Computed values

Gd2N (R-3m, No. 166) was studied in DFT (PBEsol), where its cell volume per atom equals 21.0 Å³/atom.

Within MACE-MPA-0 (machine-learned potential), K2TiRuO6 (Amm2, No. 38) (remark: without LO-TO splitting) is found to have a top zone-centre optical mode of 850 cm-1.

Within HSE06 hybrid DFT, Cu2ZnBr4 (P-42m, No. 111) is found to have a lowest optical-branch frequency at the BZ center (negative for an imaginary mode) of 46.82 cm-1.

MoGeSi (P4/mmm) was studied in optB88-vdW, where its electronic DOS in a window of about ±0.2 eV centered on the Fermi energy equals 0.138 states/eV per atom.

Within HSE06 hybrid DFT, HfW3 (P4/mmm, No. 123) (on the lattice of HfNb3) is found to have an electronic DOS in a window of about ±0.2 eV centered on the Fermi energy of 0.877 states/eV per atom and a mean Fermi velocity ⟨vF⟩ of 5.232 10⁵ m/s.

Within PBEsol+DMFT, Nb3Mo3Al2 (R32, No. 155) (on the lattice of W3Mo3Al2) is found to have a largest screened d-shell local moment in the paramagnetic phase of 0.138 Bohr magnetons, a highest instantaneous on-site magnetic moment of the d electrons of 1.753 Bohr magnetons and a quasiparticle mass enhancement of 1.109.

CaLaAuGa (F-43m) was studied in PBEsol+SOC, where its electronic DOS in a window of about ±0.2 eV centered on the Fermi energy equals 0.659 states/eV per atom.

Ba2N2Br (C2/c) (-2.4% uniaxial strain along [100], other dimensions held) was studied in r2SCAN meta-GGA (remark: without LO-TO splitting), where its top zone-centre optical mode equals 1295 cm-1.

BaSr (Fd-3m) was studied in DFT-LDA, where its theoretical bandgap equals 0.00 eV.

Within HSE06 hybrid DFT, MgTiIrGa (F-43m, No. 216) (+2% uniaxial strain along [111], other dimensions held) is found to have a nearest-neighbor distance averaged over all atoms of 2.683 Å, a minimum distance from Ti to its nearest neighbors of 2.679 Å and a longest Ti–X distance (X = first-shell neighbor) of 2.757 Å.

Mo2RhCo (Pmmm, No. 47) (+1.2% uniaxial strain along [001]) was studied in r2SCAN meta-GGA, where its electronic DOS in a window of about ±0.2 eV centered on the Fermi energy equals 0.579 states/eV per atom, its mean Fermi velocity ⟨vF⟩ equals 5.080 10⁵ m/s, its strain energy equals 2.691 meV/atom and its applied uniaxial stress (σ > 0 for tension) equals 5.149 GPa.

Hg6Se4TeS (Cm, No. 8) was studied in vdW-DF-C09, where its formation energy referenced to the P3m1 phases of Hg3Se2Te and Hg3Se2S equals -1.097 meV/atom.

Within DFT (PBEsol), ordered Si0.5Ge0.5O2 (P1, No. 1) (-0.5% biaxial strain in the (100) plane) is found to have a lowest optical-branch frequency at the BZ center (negative for an imaginary mode) of 62.18 cm-1, an average high-frequency dielectric constant of 2.814 and a n∞ (orientational average) of 1.678.

NbAl2 (Cmmm, No. 65) was studied in PET-OMat-S (machine-learned potential) (remark: without LO-TO splitting), where its top zone-centre optical mode equals 353 cm-1.

Ti4SnN2O (P-6m2) was studied in r2SCAN+rVV10 (remark: doubtful: it includes the strain energy of another functional's geometry), where its formation energy equals -1.80 eV per atom.

Sc4HfTiIn6 (I4/mmm, No. 139) (+1.5% biaxial strain in the (001) plane) was studied in r2SCAN meta-GGA (remark: doubtful: two programs disagree under PBEsol), where its net magnetic moment μ equals 0.27 μ_B/atom.

Hf2GaC (P63/mmc, No. 194) was studied in MACE-MPA-0 (machine-learned potential), where its formation energy equals -0.79 eV per atom.

BaZnOS (Cmcm) was studied in r2SCAN meta-GGA, where its a equals 3.948 Å, its b-axis lattice constant equals 12.91 Å, its unit cell dimension c equals 6.129 Å, its theoretical density equals 5.329 g/cm³ and its nearest-neighbor distance averaged over all atoms equals 2.286 Å. In experiments on it, a = 3.962, b = 12.854, c = 6.117 Å (240 K, diffraction, on the paper's own axes).

Within GFN1-xTB (tight binding), wurtzite boron phosphide (+2% uniaxial strain along [11-20]) is found to have a theoretical minimum direct band gap of 2.467 eV. In experiments on BP (F-43m), the smallest direct gap is 4.25 eV (film, photo- and electroreflectance).

full-Heusler MnFe2Si (-1.5% uniaxial strain along [001]) was studied in DFT (PBEsol), where its lowest optical-branch frequency at the BZ center (negative for an imaginary mode) equals 253.3 cm-1.

Within PET-MAD-S 1.6 (machine-learned potential), BaSrAuGe (R3m, No. 160) (remark: without LO-TO splitting) is found to have a top zone-centre optical mode of 161 cm-1.

Within MACE-MPA-0 (machine-learned potential), CoRuPd4Al6 (I4/mmm, No. 139) is found to have a formation energy of -0.81 eV per atom.

Hg2STe (I-42d) was studied in HLE16 (remark: doubtful: the gap is so narrow that the bands may be crossed or inverted), where its theoretical minimum direct band gap equals 0.037 eV.

Within DFT (PBEsol), Ag3Au3H4F2 (Cm, No. 8) is found to have an Ag-site bond distance averaged over the first neighbor shell of 2.202 Å.

CaLa2YRu (P4/mmm, No. 123) (on the lattice of SrLa2YRu) was studied in HSE06 hybrid DFT, where its theoretical bandgap equals 0.00 eV.

Within PBEsol on HSE06 bands + SOC, Li4CdN2 (R-3m, No. 166) is found to have an electron mobility (directional average, 300 K) of 123.6 cm² V⁻¹ s⁻¹, a basal-plane component of the electron mobility tensor at room temperature of 140.9 cm² V⁻¹ s⁻¹, a μe,∥c (300 K) of 89.04 cm² V⁻¹ s⁻¹, an isotropically averaged hole mobility (T = 300 K) of 35.92 cm² V⁻¹ s⁻¹, a basal-plane μp at room temperature of 37.06 cm² V⁻¹ s⁻¹ and a μh along c at room temperature of 33.64 cm² V⁻¹ s⁻¹.

ordered Si0.5Sn0.5 (P63mc, No. 186) was studied in MACE-MPA-0 (machine-learned potential) (remark: without LO-TO splitting), where its top zone-centre optical mode equals 307 cm-1.

KIn3Br4 (Cmmm, No. 65) was studied in HSE06 hybrid DFT, where its theoretical bandgap equals 2.01 eV.

Within GFN1-xTB (tight binding), ordered W0.75Mo0.25Se2 (P-6m2, No. 187) (+1.2% biaxial strain in the (0001) plane) (remark: doubtful: it relaxed to a cell whose proportions differ from the given one's by over 8%) is found to have a lowest optical-branch frequency at the BZ center (negative for an imaginary mode) of 13.92 cm-1.

Within r2SCAN-L, MgPtAl5 (P4/mmm, No. 123) is found to have an electronic DOS in a window of about ±0.2 eV centered on the Fermi energy of 0.331 states/eV per atom.

Within DFT-LDA, Y2S2Se (Immm, No. 71) (remark: doubtful) is found to have a hole effective mass mh* harmonically averaged over directions of 0.605 m0.

Within r2SCAN+D3(BJ), Sr2Ru4Si2AsP (Amm2, No. 38) (-1% uniaxial strain along [010]) is found to have an electronic DOS in a window of about ±0.2 eV centered on the Fermi energy of 0.448 states/eV per atom, a strain energy of 1.442 meV/atom and an applied uniaxial stress (σ > 0 for tension) of -2.616 GPa.